intermetallic BaAgGa₃ (I4mm) by GGA-PBEsol → lowest optical phonon at the zone centre (negative if imaginary) 66.73 cm⁻¹, resistivity from phonons at 300 K (in the basal plane) 19.87 μΩ cm, resistivity from phonons at 300 K (along c) 35.00 μΩ cm, electron-phonon coupling constant λ 0.580, electrons' mean free path at 300 K 6.224 nm
In2B3As3Sb2 (Imm2), at 16 GPa by PET-MAD-S 1.6 (machine-learned potential) (remark: doubtful: it relaxed to a cell whose proportions differ from the given one's by over 8%) → lowest optical phonon at the zone centre (negative if imaginary) -32.54 cm⁻¹
Ba2CdWO6 (I4/m), at 2 GPa by GGA-PBEsol → lowest optical phonon at the zone centre (negative if imaginary) 46.27 cm⁻¹
intermetallic BaPdAg₂ (R3̄m) by PET-MAD-S 1.6 (machine-learned potential) → lowest optical phonon at the zone centre (negative if imaginary) 44.79 cm⁻¹
white tin (tin), (100)-plane biaxial strain: +1.6% by MACE-MPA-0 (machine-learned potential) → lowest optical phonon at the zone centre (negative if imaginary) 45.82 cm⁻¹
Ba2ZnO3 (C2/c) by r²SCAN → lowest optical phonon at the zone centre (negative if imaginary) 54.21 cm⁻¹, mean electronic relative permittivity 4.017, long-wavelength refractive index (mean over directions) 2.004
ordered Rb₂S₀.₅Se₀.₅ (P4/mmm), (001)-plane biaxial strain: -0.5% by GAM → lowest optical phonon at the zone centre (negative if imaginary) 51.12 cm⁻¹, mean electronic relative permittivity 3.276, long-wavelength refractive index (mean over directions) 1.810, birefringence (extraordinary less ordinary index) 0.001
Hf2Cr3Mn (R-3m), +3.6% uniaxial strain along [11-20], other dimensions held by HSE → lowest optical phonon at the zone centre (negative if imaginary) 149.6 cm⁻¹
Rb₂LiAgThO₄ (Cm) by PBEsol0+SOC → lowest optical phonon at the zone centre (negative if imaginary) 60.20 cm⁻¹
BaScAgS₂Se (Cmcm), at 1 GPa by r²SCAN → lowest optical phonon at the zone centre (negative if imaginary) 43.75 cm⁻¹, mean electronic relative permittivity 6.891, long-wavelength refractive index (mean over directions) 2.625
SnGeSi₄ (Imm2), at 1 GPa by r²SCAN → lowest optical phonon at the zone centre (negative if imaginary) 80.71 cm⁻¹, mean lattice thermal conductivity at 300 K 55.86 W/(m K), mean lattice thermal conductivity at 300 K with a single isotope of each element 63.94 W/(m K)
chalcopyrite magnesium silicon phosphide, [100], [001] shear strain component = +2.25% by r²SCAN → lowest optical phonon at the zone centre (negative if imaginary) 132.5 cm⁻¹, mean electronic relative permittivity 7.725, long-wavelength refractive index (mean over directions) 2.779; vs observed: unstrained MgSiP2 (I-42d): electronic permittivity = 7.622 (single crystal, along c, ellipsometry)